Calculated properties

At the DFT (PBEsol) level, D022 VPt3 [I4/mmm] shows a cell volume per atom of 14.4 A^3/atom. When it is measured, the volume is 14.36 Å³/atom (diffraction).